Gd4GaSbS9 (Aea2) / r2SCANh / volume: 22.6 Å³ per atom [experimental value: volume 22.16 Å³/atom (293 K, diffraction)]
B6O (R-3m) / HSE / isotropic shear modulus: 222 GPa / isotropic Young's modulus: 510 GPa / isotropic Poisson's ratio: 0.148 / elastic constant C11: 626 GPa / elastic constant C12: 132 GPa / elastic constant C13: 50.1 GPa [experimental value: shear modulus 204 GPa, Young's modulus 470 GPa (ceramic, 298 K, with <1% boron, extrapolated to zero porosity)]
stannite-type Cu2Se4SnZn / MS2 (remark: without LO-TO splitting) / highest zone-center phonon frequency: 224 cm⁻¹ [experimental value: Cu2Se4SnZn (I-4): highest zone-centre phonon 236 cm⁻¹ (powder, Raman)]
scheelite-type CaMoO4 (I41/a) / BEEF-vdW / calculated band gap: 3.41 eV [experimental value: band gap 4.5 eV (tetragonal scheelite, single crystal, optical absorption)]
barite-type BaCrO4 / r2SCANh / bulk modulus: 56 GPa [experimental value: bulk modulus 53 GPa]
srebrodolskite (Ca2Fe2O5) / rev-vdW-DF2 / volume: 12.3 Å³ per atom [experimental value: volume 12.46 Å³/atom (300 K, diffraction)]
D03 Fe3Ga / PBE0 / lattice constant a: 5.911 Å [experimental value: a = 5.812 Å]
wurtzite BeO, r2SCAN-D4 optimized structure / r²SCAN / electronic permittivity: 2.95 [experimental value: electronic permittivity 2.95 (square of refractive index)]
marcasite-type FeSe2 (Pnnm) / r2SCAN+D4 / formation energy: -0.34 eV per atom [experimental value: formation enthalpy -108.7 kJ/mol (298 K)]
NdVO4 (I41/amd) / rev-vdW-DF2 / lattice constant a: 7.367 Å / lattice constant c: 6.445 Å [experimental value: a = 7.329, c = 6.436 Å (zircon)]
BrSSb (Pnma, #62), geometry optimized at the r²SCAN+rVV10 level / r2SCANh / calculated least direct gap: 2.64 eV [experimental value: optical gap 2.2 eV (approximate, light absorption)]
Bi2CaMg2 (P-3m1, #164), geometry optimized at the r²SCAN+rVV10 level / QSGW / calculated least direct gap: 1.58 eV